Simulation summary

| Formula | Symmetry | Case | Method | Volume per atom [Å^3/atom] | expt. |
|---|---|---|---|---|---|
| LiGaSb | P63/mmc | - | r2SCAN meta-GGA | 20.7 | - |
| wurtzite MgSe | - | at 6 GPa | PET-OMat-S (machine-learned potential) | 24.2 | - |
| TiZrHfN$_{3}$ | I4mm, tetragonal | - | SevenNet-0 (machine-learned potential) | 11.3 | - |
| Al$_{2}$W$_{3}$Ta$_{3}$ | R32, rhombohedral | - | r2SCAN meta-GGA | 16.3 | - |
| Ru$_{2}$YSi$_{2}$ | I4/mmm, tetragonal | - | PET-OMAD-S (machine-learned potential) | 16.2 | - |
| hcp Mg | P6$_{3}$/mmc, hexagonal | - | MEAM (force field) | 23.2 | volume 23.24 Å³/atom (diffraction) |
| 3C-GaP | - | - | PET-OMAD-S+D3(BJ) (machine-learned potential) | 19.5 | volume 20.24 Å³/atom (diffraction) |
| AlV$_{2}$C MAX phase | P6$_{3}$/mmc, hexagonal | - | PET-MAD-S 1.6 (machine-learned potential) | 11.8 | - |
| SnMg$_{4}$Ge | P4/mmm, tetragonal | - | revPBE | 24.9 | - |
| Os | P6$_{3}$/mmc, hexagonal | - | DFT (PBEsol) | 13.9 | volume 13.98 Å³/atom (diffraction) |
| CoLiSe$_{2}$ | R$\bar{3}$m, rhombohedral | - | PET-OMAD-S (machine-learned potential) | 16.2 | - |
| sphalerite-type CdTe | - | - | BLYP | 37.7 | volume 34.01 Å³/atom (diffraction) |
| CaF2 | Fm-3m | +2% biaxial strain in the (111) plane | DFT (PBEsol) | 13.6 | unstrained CaF2 (Fm-3m): volume 13.58 Å³/atom (diffraction) |
| rock-salt LiCl | - | - | DFT (PBEsol) | 16.3 | volume 17.00 Å³/atom (diffraction) |
| rock-salt KBr | Fm$\bar{3}$m, cubic | at 3 GPa | DFT (PBEsol) | 30.7 | KBr (Fm-3m) at ambient pressure: volume 35.94 Å³/atom (diffraction) |
| ScLiO$_{2}$ | I4$_{1}$/amd, tetragonal | - | SCAN | 10.1 | - |
| delta-Al3Ni2 | P-3m1 | at 2 GPa | DFT-LDA | 12.9 | - |
| zinc-blende GaSb | F$\bar{4}$3m, cubic | at 6 GPa | r2SCAN+D4 | 26.1 | - |
| NaCl-type ScP | - | - | r2SCAN meta-GGA | 18.8 | volume 18.74 Å³/atom (diffraction) |
| epsilon-TiH2 | I4/mmm | at 6 GPa | PET-OMAD-S (machine-learned potential) | 6.7 | TiH2 (I4/mmm) at ambient pressure: volume 7.25 Å³/atom (diffraction) |
| InScN$_{2}$ | R3m, rhombohedral | +2.25% uniaxial strain along [11-20] | DFT (PBEsol) | 14.8 | - |
| 4H-Ag | - | -3% biaxial strain in the (0001) plane | r2SCAN meta-GGA | 16.7 | unstrained Ag (P63/mmc): volume 18.04 Å³/atom (diffraction) |
| L12 Al$_{3}$Sc | - | +1.6% biaxial strain in the (111) plane | DFT (PBEsol) | 17.3 | - |
| AlB2-type ScB$_{2}$ | - | at 5 GPa | PET-OMAD-S (machine-learned potential) | 9.6 | ScB2 (P6/mmm) at ambient pressure: volume 10.08 Å³/atom (diffraction) |